When the point defect Pb_i⁰ in trigonal BaPbOsO6 (P312) (periodic cell with 27 atoms) is calculated with HSE06 hybrid DFT, the calculated largest gap near EF is 1.222 eV, the calculated HOMO-LUMO gap is 1.222 eV, the total magnetization of the cell is 2 Bohr magnetons and the maximum spin magnetic moment on a single atom is 0.545 Bohr magnetons.

We ran GGA-PBEsol on the point defect Y_Sc (site 2 of 3) in monoclinic scandium oxide (substituted fraction x = 1/18) and found that its calculated largest gap near EF is 3.564 eV and its calculated HOMO-LUMO gap is 3.564 eV. Experiment gives undoped Sc2O3 (cubic, Ia-3) a band gap of 6.0 eV.

When the point defect I_S (next to 1 Mo and 2 W) in orthorhombic WMoS2Se2 (Pmm2) (substituted fraction x = 1/8) is calculated with HSE06 hybrid DFT, the calculated largest gap near EF is 0.778 eV and the calculated HOMO-LUMO gap is 0.000 eV. In experiments on WMoS2Se2 (alloy, P63/mmc), the optical gap is 1.74 eV (nanostructure, UV-Vis absorbance).

We ran DFT-LDA on S substituting for O (site 2 of 4) in Na4GeO4 (P-1) (1 in 16) and found that its calculated largest gap near EF is 2.571 eV and its calculated HOMO-LUMO gap is 2.571 eV.